First-principles data

We ran evGW0@PBEsol on lanthanum scandium oxide (R3c, #161) and found that its calculated energy gap is 6.87 eV. In the lab, LaScO3 (Pnma) shows a band gap of 6.0 eV (onset of optical conductivity).

We ran HSE on Cd2GeO4 (C2/m) (on the lattice of Cd2SnO4) and found that its calculated energy gap is 1.47 eV. As measured, unstrained Cd2GeO4 (amorphous) has an optical gap of 3.4 eV.

We ran GLLB-SC on CaMgSe₂ (R3̄m, #166) and found that its calculated energy gap is 4.47 eV.

We ran HSE on Zr2Cu2GaAl (P-6m2) and found that its calculated energy gap is 0.00 eV.

We ran rVV10 on TiMoRu3Ir3 (P4mm) (on the lattice of TiMoRu3Ni3) and found that its calculated energy gap is 0.00 eV.

When Mg₂ZnTe₃ (Cmc2₁, #36) is calculated with HSE, the calculated energy gap is 3.03 eV.

When NiRhF₆ (R3̄, #148) ((0001) biaxial strain, ε = +1.2%) is calculated with sX-LDA, the calculated energy gap is 2.76 eV.

We ran N12-SX on Ba₂SnNbO₆ (Fm3̄m, #225) (keeping the Ba₂SnBiO₆ lattice) and found that its calculated energy gap is 0.00 eV.

We ran HSE on ordered MgAl₀.₅Ga₀.₅AsO (Pc, #7) and found that its calculated energy gap is 1.88 eV.

When HfV2C2 (R-3m) is calculated with optB86b-vdW, the calculated energy gap is 0.00 eV.

We ran vdW-DF3-opt2 on Si₃Ge₂Sn (I4̄m2, #119) (uniaxial strain ε = -2.4% along [001]) (remark: doubtful: the gap is so narrow that the bands may be crossed or inverted) and found that its calculated energy gap is 0.08 eV.

We ran r²SCAN on CsCu2F3 (Immm) and found that its calculated energy gap is 0.43 eV.

When Rh₂PdZn₃ (P4/mmm, #123) is calculated with HSE, the calculated energy gap is 0.00 eV.

We ran HSE on MgGeO3 (C2/m) and found that its calculated energy gap is 4.81 eV. Experiment gives MgGeO3 (Pbca) an optical gap of 5.68 eV (polycrystal, 295 K, diffuse reflectance).

When strontium oxyorthosilicate (I4/mcm, #140) is calculated with LDA, the calculated energy gap is 3.80 eV.

When Ti3N4 (Pnma) is calculated with LDA (remark: doubtful: the gap is so narrow that the bands may be crossed or inverted), the calculated energy gap is 0.07 eV. In experiments on Ti3N4 (phase not stated), the optical gap is 0.93 eV.